Simulation summary

Compound, Space group, System, Functional, Result, experimental value
Bi2ClS4Y, C2/m, -, M06-HF, computed lowest direct band-gap energy E_dir 7.326 eV, -
BiLaNa2S4, P-1, -, GGA-PBEsol, computed lowest direct band-gap energy E_dir 2.652 eV, -
H4MgNa2, I4/mmm, -, LDA (VWN), computed lowest direct band-gap energy E_dir 3.685 eV, -
AlGaN8Sc6, C2, -, HSE06 hybrid DFT, computed lowest direct band-gap energy E_dir 1.628 eV, -
Br2Cl4Ge3, P-3m1, -, LDA (VWN), computed lowest direct band-gap energy E_dir 2.299 eV, -
Cu2HgSiTe4, Pmn21, -, B1WC, computed lowest direct band-gap energy E_dir 0.967 eV, -
fergusonite LaNbO4, C2/c, +1.5% shear strain between [100] and [010], HSE06 hybrid DFT, computed lowest direct band-gap energy E_dir 5.518 eV; direction-averaged hole mass m_h (harmonic mean) 1.712 m0; strain energy 0.283 meV/atom; shear stress σ_s 0.397 GPa, "unstrained LaNbO4 (monoclinic fergusonite, C2/c): band gap 4.35 eV (powder, UV-vis diffuse reflectance)"
CdI2O2Sn2, C2/m, -, DD-r2SCANH, computed lowest direct band-gap energy E_dir 2.850 eV, -
ordered Hf0.75Zr0.25O2, P-4m2, -3% isotropic strain within the (110) plane, HSE06@PBE, computed lowest direct band-gap energy E_dir 6.161 eV, -
chalcopyrite BCuSe2, I-42d, -, DD-RSH-CAM, computed lowest direct band-gap energy E_dir 2.626 eV, -
Li3O4P, I-42m, -, HSE06 hybrid DFT, computed lowest direct band-gap energy E_dir 8.671 eV, "Li3O4P (γ, Pnma): band gap 8.0 eV (single crystal)"
C22H14N2, P21/c, at 3 GPa, PBEsol+D3, computed lowest direct band-gap energy E_dir 1.735 eV, -
Mo3SSe5, Cm, "+1.5% (001) biaxial strain, out-of-plane dimension fixed", HSE06+D3(BJ), computed lowest direct band-gap energy E_dir 1.845 eV, -
ε-InSe, P-6m2, +3.6% axial strain in the [11-20] direction, HSE06+D3, computed lowest direct band-gap energy E_dir 0.939 eV; strain energy 6.764 meV/atom; uniaxial stress (tension positive) 1.969 GPa, "unstrained InSe (P-6m2): band gap 1.31 eV (4 K, near-band-edge photoluminescence peak)"
CdCu2SnTe4, I-42m, -, r2SCAN0, computed lowest direct band-gap energy E_dir 1.430 eV, -
O3SiZn, Amm2, -, GW (G0W0@HSE06), computed lowest direct band-gap energy E_dir 6.212 eV, -
Cu2CdGeTe4, I-42m, -, HSE06 hybrid DFT, computed lowest direct band-gap energy E_dir 0.696 eV, -
Cl2O2Te, Fdd2, -, HSE06+D3(BJ), computed lowest direct band-gap energy E_dir 3.690 eV, -
GaN, Fmm2, -, rVV10, computed lowest direct band-gap energy E_dir 1.440 eV, GaN (P63mc): band gap 3.4 eV (bulk)
GeSSeSn, P21/m, -, GW (G0W0@PBEsol), computed lowest direct band-gap energy E_dir 1.316 eV, -
InAl3PAs3, Pmm2, "-2.4% uniaxial strain along [001], other dimensions held", HSE06 hybrid DFT, computed lowest direct band-gap energy E_dir 1.945 eV; strain energy 4.794 meV/atom; uniaxial stress (tension positive) -2.722 GPa, -
CdSe4Te2Zn5, P31m, -1.6% isotropic strain within the (0001) plane, PBEsol0, computed lowest direct band-gap energy E_dir 2.349 eV, -
Mo2OsTe4, P-1, -, r2SCAN+rVV10, computed lowest direct band-gap energy E_dir 0.620 eV, -
cubic perovskite O3SrTi, -, +2.4% isotropic strain within the (111) plane, r2SCAN meta-GGA, computed lowest direct band-gap energy E_dir 2.353 eV, unstrained O3SrTi (Pm-3m): smallest direct gap 3.74 eV (photoelectrolysis quantum efficiency)